According to HSE06, Al7 Ni5 [No. 38] has a calculated band gap of 0.00 eV.
According to PBEsol+U, Mn1 Na3 O4 [No. 121] has a calculated band gap of 1.92 eV.
According to DD-PBE0, C₁₆H₁₁IO [No. 1] (at a pressure of 1 GPa) has a calculated band gap of 3.63 eV.
According to PBEsol, B2 Fe5 Si1 [No. 140] has a calculated band gap of 0.00 eV. Experimentally, B2 Fe5 Si1 (I4/mcm) has a band gap of 0 eV (metallic, no gap).
According to r2SCAN, WTi2Al3 [Amm2] has a calculated band gap of 0.00 eV.
According to SCAN0, hafnium trisulfide [No. 11] (uniaxially strained by -1.5% along [100]) has a calculated band gap of 2.85 eV. In experiments on unstrained HfS3 (P21/m), the band gap is 1.95 eV.
At the PBEsol level, Co4 Fe4 Ge3 Si1 [No. 2] shows a calculated band gap of 0.00 eV.
At the rev-vdW-DF2 level, V3ZrS3Se5 [Cm] (on the lattice of Hf3ZrS3Se5) shows a calculated band gap of 0.00 eV.
According to HSE06, Co1 Pd2 Pt1 Si5 [No. 156] (uniaxially strained by +1.5% along [0001]) has a calculated band gap of 0.00 eV.
At the r2SCAN level, Hg3SnTe3S [Cm] shows a calculated band gap of 0.00 eV.
According to HSE06, Ge5 S6 [No. 12] has a calculated band gap of 0.00 eV.
According to PBEsol, Ti2BN [Cmcm] (-1.5% uniaxial strain along [010]) has a calculated band gap of 0.00 eV.
According to PBEsol+SOC, Al1 Ga1 S1 Se1 Te1 [No. 1] has a calculated band gap of 1.71 eV.
According to vdW-DF-cx, K1 La1 O6 Sn2 [No. 123] (uniaxially strained by -1.2% along [100]) has a calculated band gap of 0.93 eV.
At the r2SCAN level, B6 Mn2 Sc1 [No. 71] (in the YMn₂B₆ lattice) shows a calculated band gap of 0.00 eV.
According to TM, NiAg2CuSn2 [Immm] has a calculated band gap of 0.00 eV.